DFT results

Task: estimate the HSE06@PBE result for GaAlSb2 (R3m) (-2.25% uniaxial strain along [0001], other dimensions held).
Answer: computed Eg 0.7 eV

Q: What does PBEsol give for Pb2FeTaO6 (Fm-3m) (spins alternating (111) planes)?
A: The computed Eg is 0.9 eV.

Task: estimate the PBEsol result for HgZn2Sn (F-43m) (on the lattice of HgZn2Pb).
Answer: computed Eg 0.0 eV

Task: estimate the PBEsol result for In2PBr (P-6m2).
Answer: computed Eg 0.4 eV

As measured, unstrained CsSnCl1.5Br1.5 (alloy, Pm-3m) has a band gap of 2.26 eV (diffuse reflectance).
Task: estimate the HSE06 result for Cs2Sn2Cl3Br3 (Pmm2) (-2.4% biaxial strain in the (001) plane).
Answer: computed Eg 1.1 eV

Q: What does revPBE give for Zr3W3Bi2 (R32)?
A: The computed Eg is 0.0 eV.

Task: estimate the PBE0@PBE result for SnGeF8 (C2/m) (-1% uniaxial strain along [010]).
Answer: computed Eg 6.5 eV

Task: estimate the GW (G0W0 from PBE) result for CaCd2As2 (P-3m1).
Answer: computed Eg 0.6 eV

Task: estimate the GW (G0W0 from PBE) result for Ba2SnTiO6 (Fm-3m).
Answer: computed Eg 4.3 eV

Task: estimate the WC result for HfZr4Ti3Si8 (Pm) (-1.5% biaxial strain in the (001) plane).
Answer: computed Eg 0.0 eV

In experiments on unstrained RbBr (Fm-3m), the band gap is 7.7 eV (single crystal).
Task: estimate the GW (G0W0 from PBE) result for rock-salt RbBr (-1.5% biaxial strain in the (110) plane).
Answer: computed Eg 6.6 eV

Q: What does AM05 give for Cu2ScAlO4 (P-3m1)?
A: The computed Eg is 1.9 eV.

In experiments on Si0.5Ge0.5 (alloy, amorphous), the optical gap is 1.45 eV (film, hydrogenated a-Si,Ge:H, about 50 at.% Ge, glow discharge, Tauc plot).
Q: What does HSE06 give for SiGe (P3m1) (at 2 GPa)?
A: The computed Eg is 1.1 eV.

Q: What does LDA give for B3NAs2 (P3m1)?
A: The computed Eg is 0.0 eV.

Task: estimate the PBEsol result for La2S2Te (I4/mmm) (at 2 GPa).
Answer: computed Eg 1.0 eV

Task: estimate the HSE06 result for Sn4GeC3 (P-43m).
Answer: computed Eg 0.0 eV